Simulation summary

- C6H3I2NSe3 (space group P-1), -1.5% uniaxial strain along [010]: rVV10 atomic volume 17.9 Å^3/atom
- Rn (space group P63/mmc): rVV10 (remark: doubtful: two programs disagree under rVV10) atomic volume 58.8 Å^3/atom
- FTeY (space group P63/mmc), +2.4% [11-20] uniaxial strain: DFT-PBEsol atomic volume 24.1 Å^3/atom
- CoSc3Zn2 (space group P4/mmm): vdW-DF-cx atomic volume 16.9 Å^3/atom
- S (space group P3221), at 1 GPa: r2SCAN+D3(BJ) atomic volume 22.3 Å^3/atom; vs experimental value: S (Fddd) at ambient pressure: volume 25.76 Å³/atom (298 K, diffraction)
- TeTl2 (space group P-3m1): MS2 atomic volume 33.0 Å^3/atom; vs experimental value: TeTl2 (C2/c): volume 32.68 Å³/atom (293 K, diffraction)
- CoIn6 (space group P4/mmm): PET-OMat-S (machine-learned potential) atomic volume 24.0 Å^3/atom
- Co4Ge2Hf2Si2Zr (space group Immm): DFT-HSE06 atomic volume 14.0 Å^3/atom
- Ag4Au3 (space group Immm): PET-OMat-S (machine-learned potential) atomic volume 17.8 Å^3/atom
- NaRhSe2 (space group R-3m): DFT-PBEsol atomic volume 20.1 Å^3/atom
- La2LuO6Y (space group P-3m1): DFT-r2SCAN atomic volume 16.7 Å^3/atom
- Bi2PbSr (space group P4/mmm): DFT-r2SCAN atomic volume 32.3 Å^3/atom
- AlBNSb (space group P3m1), under 2 GPa: r2SCAN+rVV10 atomic volume 14.5 Å^3/atom
- InPd6Sb (space group P4/mmm): DFT-r2SCAN atomic volume 16.1 Å^3/atom
- Ge2Si7Sn3 (space group P3m1): DFT-PBEsol atomic volume 23.8 Å^3/atom
- Ag2AlH5 (space group P4/mmm): DFT-PBEsol atomic volume 10.3 Å^3/atom